{"compound": "orthorhombic BaPdBi₂", "space_group": "Cmcm", "method": "hybrid DFT (HSE06)", "remark": "without LO-TO splitting", "top optical phonon [cm⁻¹]": 142}
{"compound": "SrHfPdAs2", "space_group": "I-4m2", "system": "on the lattice of SrHfNiAs2", "method": "PET-OMat-S (machine-learned potential)", "remark": "without LO-TO splitting", "top optical phonon [cm⁻¹]": 217}
{"compound": "tetragonal Sn₄PbSe₅", "space_group": "I4/m", "method": "DFT (r2SCAN)", "remark": "without LO-TO splitting", "top optical phonon [cm⁻¹]": 129}
{"compound": "trigonal BaCd₂N₂", "space_group": "P3̄m1", "method": "hybrid DFT (HSE06)", "remark": "without LO-TO splitting", "top optical phonon [cm⁻¹]": 375}
{"compound": "hexagonal RbAlSi", "space_group": "P6₃/mmc", "system": "with the lattice vectors of KAlSi", "method": "DFT (r2SCAN)", "remark": "without LO-TO splitting", "top optical phonon [cm⁻¹]": 448}
{"compound": "monoclinic Sc₂S₃", "space_group": "C2/c", "method": "DFT (r2SCAN)", "remark": "without LO-TO splitting", "top optical phonon [cm⁻¹]": 360}
{"compound": "cubic Au₇Sn", "space_group": "Fm3̄m", "method": "hybrid DFT (HSE06)", "remark": "without LO-TO splitting", "top optical phonon [cm⁻¹]": 138}
{"compound": "tetragonal Li₂TlAlSe₄", "space_group": "I4̄", "system": "-2% isotropic strain within the (001) plane", "method": "DFT-PBEsol", "remark": "without LO-TO splitting", "top optical phonon [cm⁻¹]": 386}
{"compound": "cubic MoAs₂", "space_group": "Fd3̄m", "method": "DFT (r2SCAN)", "remark": "without LO-TO splitting", "top optical phonon [cm⁻¹]": 337}
{"compound": "Ca2SnGeP4", "space_group": "I-4", "method": "PET-MAD-S 1.6 (machine-learned potential)", "remark": "without LO-TO splitting", "top optical phonon [cm⁻¹]": 381}
{"compound": "tetragonal K₂AuH₅", "space_group": "I4mm", "method": "DFT-PBEsol", "remark": "without LO-TO splitting", "top optical phonon [cm⁻¹]": 2029}
{"compound": "rhombohedral Tl₃AsSe₃", "space_group": "R3m", "system": "at 1.5 gigapascals", "method": "HSE03", "remark": "without LO-TO splitting", "top optical phonon [cm⁻¹]": 249}
{"compound": "Ir6SiGe", "space_group": "I-42m", "method": "hybrid DFT (HSE06)", "remark": "without LO-TO splitting", "top optical phonon [cm⁻¹]": 421}
{"compound": "trigonal ordered Hf₀.₇₅Ti₀.₂₅P", "space_group": "P3m1", "method": "MACE-MPA-0 (machine-learned potential)", "remark": "without LO-TO splitting", "top optical phonon [cm⁻¹]": 351}
{"compound": "tetragonal Ag₂Zn", "space_group": "I4/mmm", "system": "(100) plane strained biaxially by +2.4%, remaining dimensions unchanged", "method": "DFT (r2SCAN)", "remark": "without LO-TO splitting", "top optical phonon [cm⁻¹]": 147}
{"compound": "tetragonal scheelite BiVO₄", "system": "-2% isotropic strain within the (001) plane", "method": "DFT (r2SCAN)", "remark": "without LO-TO splitting", "top optical phonon [cm⁻¹]": 840, "lab value": "unstrained BiVO4 (monoclinic scheelite (clinobisvanite), C2/c): highest zone-centre phonon 826 cm⁻¹ (powder, Raman spectroscopy)"}
{"compound": "tetragonal ZrVAs", "space_group": "I4/mmm", "method": "DFT (r2SCAN)", "remark": "without LO-TO splitting", "top optical phonon [cm⁻¹]": 303}
{"compound": "rhombohedral Zn₄SnTe₅", "space_group": "R3̄m", "method": "PET-MAD-S 1.6 (machine-learned potential)", "remark": "without LO-TO splitting", "top optical phonon [cm⁻¹]": 160}
{"compound": "tetragonal LaCa₄Mg", "space_group": "P4/mmm", "method": "DFT-PBEsol", "remark": "without LO-TO splitting", "top optical phonon [cm⁻¹]": 193}
{"compound": "rhombohedral Sc₂InS", "space_group": "R3̄m", "method": "hybrid DFT (HSE06)", "remark": "without LO-TO splitting", "top optical phonon [cm⁻¹]": 364}
{"compound": "isoferroplatinum (FePt₃)", "method": "hybrid DFT (HSE06)", "remark": "not the ground state; without LO-TO splitting", "top optical phonon [cm⁻¹]": 190}
{"compound": "tetragonal Ba₂CaAu", "space_group": "P4/mmm", "method": "DFT-PBEsol", "remark": "without LO-TO splitting", "top optical phonon [cm⁻¹]": 110}
{"compound": "Fe2Co3Pt", "space_group": "P4mm", "method": "DFT (r2SCAN)", "remark": "without LO-TO splitting", "top optical phonon [cm⁻¹]": 279}
{"compound": "α-ThSi2-type LaGe₂", "method": "DFT (r2SCAN)", "remark": "without LO-TO splitting", "top optical phonon [cm⁻¹]": 202}